PdPtSTe (space group R3m), P substituting for S, 1 in 7 by rev-vdW-DF2 => energy of substitution -0.09 eV
orthorhombic PdS₂, sheet, 2-layer by rVV10 => E_vac − E_VBM 5.27 eV
monoclinic SnSSe (space group Cm) by LDA => computed energy band gap 0.59 eV [experiment: SnSSe (alloy, P-3m1): band gap 1.59 eV (nanostructure, diffuse reflectance)]
rhombohedral PtAu (10-10) surface (space group R-3m), 4.1 Å thick by r2SCAN => WF 5.60 eV
MgTe (space group P6422) by MS2 => computed energy band gap 2.32 eV [experiment: MgTe (phase not stated): band gap 3.6 eV]
trigonal HfSTe (space group P3m1), sheet, 1-layer-thick film by PBE => WF 4.80 eV
Nb2O5 (space group Pmmn) by r2SCAN => formation energy from the elements -2.88 eV atom⁻¹ [experiment: Nb2O5 (phase not stated): formation enthalpy -454.7 kcal/mol (298 K)]
rhombohedral BiRuO₃ (11-20) surface (space group R3c), 5.8 Å thick by PBE => surface energy per unit area 0.67 J m-2
Bi2Sb2Se3Te3 (space group Pm), sheet, 2 layers by PBE+rVV10L => computed energy band gap 0.35 eV
w-BN (space group P63mc), Si substituting for B, 1 in 18 by LDA (remark: doubtful) => total spin moment per cell 0.000 μ_B, largest local spin magnetic moment μ_spin 0.000 μ_B
orthorhombic HgZn₄Se₄Te (space group Imm2) by SevenNet-l3i5 (machine-learned potential) (remark: without LO-TO splitting) => highest-frequency Γ mode without LO–TO splitting 201 cm^-1
Mo3S4Se2, neutral S vacancy (site 2 of 4) in a sheet, 27-atom cell by PBEsol => EA 4.63 eV
tetragonal Fe₂Co₂Ni₃Pt (space group I4mm) by PET-OMat-S (machine-learned potential) => GH 69.09 GPa, aggregate Young's modulus Y (VRH) 183.3 GPa, highest Γ-point phonon frequency of the simulation cell 269.0 cm^-1, alloy formation enthalpy from the P4mm parent compounds FeCoNi₂ and FeCoPt₂ -14.19 meV/atom
hexagonal NbSe₂ (space group P6₃/mmc), sheet, 2-layer by rev-vdW-DF2 => WF 5.77 eV [experiment: NbSe2 (P63/mmc): work function 5.9 eV]
rhombohedral Hg₂AsI (space group R3m) by PET-OMAD-S (machine-learned potential) => volume 33.2 Å³/atom
hexagonal TaMo₃S₈ (space group P-6m2) by PBE+D3(BJ) => cell parameter a 3.191 Å, c-axis length 24.01 Å
monoclinic In₂GaAlSb₄ (space group Pm) by PBEsol => volume 32.0 Å³/atom
tetragonal VNbO₄ (110) surface (space group I4₁md), 4.7 Å thick by r2SCAN => largest local spin magnetic moment μ_spin 1.454 μ_B
monoclinic NiCuAl (010) surface (space group Cm), 6.8 Å thick by PBE => mean nearest-neighbor separation 2.445 Å, distance between the top and bottom atomic planes of the slab 5.668 Å, closest atom–atom distance 2.366 Å
Bi2Sb2SeTe5 (space group Cm), sheet, 1 layer by LDA (remark: doubtful) => E_vac − E_VBM 5.26 eV
hexagonal ScAu₃ (0001) surface (space group P6₃/mmc), 7.2 Å thick by LDA (remark: doubtful: it includes the strain energy of another functional's geometry) => surface energy per unit area 1.44 J m-2
monoclinic AgPS₃ (space group C2/m) by r2SCAN => volume 22.1 Å³/atom [experiment: volume 21.13 Å³/atom (diffraction)]
alpha-CsHF₂, K_Cs center, site fraction 1/8 by PET-OMAD-S (machine-learned potential) => energy of substitution 0.12 eV
CoAl, (110) film, approx. thickness 8 Å, Ti instead of the outermost Al by PBE => WF 4.62 eV